Calculated properties

[WC] Sr₂Rh₄ZnSn₃ (P4̄m2): density of states within about 0.4 eV of the Fermi level = 0.486 states/eV per atom
[DFT-PBEsol] TaNbN₂ (P321): density of states within about 0.4 eV of the Fermi level = 0.132 states/eV per atom
[r2SCAN+SOC] Mg₂Pt₄AlSi₃ (P4̄m2), neutral Pt-on-Mg antisite defect, 40-atom supercell: density of states within about 0.4 eV of the Fermi level = 0.358 states/eV per atom
[v2-sregTM] YNiAl4 (P21/m), neutral Ni vacancy, 24-atom cell: density of states within about 0.4 eV of the Fermi level = 0.340 states/eV per atom
[DFT-PBEsol] Ir₂NiCu₂Al₃ (Cmm2): density of states within about 0.4 eV of the Fermi level = 0.529 states/eV per atom
[DFT (r2SCAN)] D022 vanadium trialuminide, Zr-for-Al substitution (site 2 of 2), 3.7% Zr-doped: density of states within about 0.4 eV of the Fermi level = 0.301 states/eV per atom
[r2SCAN+D3(BJ)] niobium(IV) telluride (P6₃/mmc): density of states within about 0.4 eV of the Fermi level = 0.637 states/eV per atom
[HSE03] TiNi₂ (P6₃/mmc): density of states within about 0.4 eV of the Fermi level = 0.957 states/eV per atom
[WC] B2 cobalt monosilicide: density of states within about 0.4 eV of the Fermi level = 0.707 states/eV per atom, spin polarisation near the Fermi level = -35.29 %, largest spin moment on one atom = 0.472 μB
[r2SCAN+rVV10] PtAg₃ (Pm3̄m), Fe-for-Ag substitution, 16.7% Fe-doped: density of states within about 0.4 eV of the Fermi level = 0.399 states/eV per atom, spin polarisation near the Fermi level = -40.36 %, net spin moment of the cell = 3.633 μB, largest spin moment on one atom = 3.362 μB
[DFT (r2SCAN)] Ag₂Zn₃Al₂ (C2/m), neutral B interstitial, 28-atom supercell: density of states within about 0.4 eV of the Fermi level = 0.296 states/eV per atom
[mBEEF] Fe3Si (Fm-3m): density of states within about 0.4 eV of the Fermi level = 0.790 states/eV per atom, spin polarisation near the Fermi level = -33.04 %, largest spin moment on one atom = 2.550 μB; vs measured: ordered moment 1.35 μB (DO3 ordered, for Fe, polarized neutron diffraction)
[HSE12s] Mg₂ZnGa₉ (P4/mmm): density of states within about 0.4 eV of the Fermi level = 0.322 states/eV per atom
[DFT (r2SCAN)] Sr5Pd2Ag (Fmmm), neutral Sr interstitial, 32-atom cell: density of states within about 0.4 eV of the Fermi level = 0.609 states/eV per atom
[rMS-RPBEl] niobium gallium carbide (R3̄m): density of states within about 0.4 eV of the Fermi level = 0.462 states/eV per atom
[DFT-PBEsol] BaPdCu₅P₂ (P4/mmm), O-for-P substitution, substitution level 1/8: density of states within about 0.4 eV of the Fermi level = 0.402 states/eV per atom
[DFT (r2SCAN)] Hf₄InN (P2/m) (remark: doubtful: the average over energy may be far from the value at the Fermi level itself, and can even change the other way): density of states within about 0.4 eV of the Fermi level = 0.544 states/eV per atom
[r2SCAN+D3(BJ)] La2AlSi2 (P4/mbm), neutral La vacancy, 30-atom cell: density of states within about 0.4 eV of the Fermi level = 0.394 states/eV per atom
[DFT (r2SCAN)] YbPd₂Si (Pnma) (remark: doubtful): density of states within about 0.4 eV of the Fermi level = 3.706 states/eV per atom
[DFT (r2SCAN)] Pt5Ag6 (Cm): density of states within about 0.4 eV of the Fermi level = 0.493 states/eV per atom
[DFT (r2SCAN)] SrCuTeO₆ (P312): density of states within about 0.4 eV of the Fermi level = 0.286 states/eV per atom, spin polarisation near the Fermi level = 92.15 %, largest spin moment on one atom = 0.543 μB
[DFT (r2SCAN)] Ti₃IrCo₂ (P4/mmm), Mn-for-Co substitution, substitution level 1/8: density of states within about 0.4 eV of the Fermi level = 0.630 states/eV per atom, spin polarisation near the Fermi level = 51.78 %, largest spin moment on one atom = 1.532 μB
[optPBE-vdW] Pt₂AuTe₃ (P3̄m1), S-for-Te substitution, substitution level 1/18: density of states within about 0.4 eV of the Fermi level = 0.402 states/eV per atom
[DFT (r2SCAN)] Hf₂Nb₂CN₂ (C2): density of states within about 0.4 eV of the Fermi level = 0.396 states/eV per atom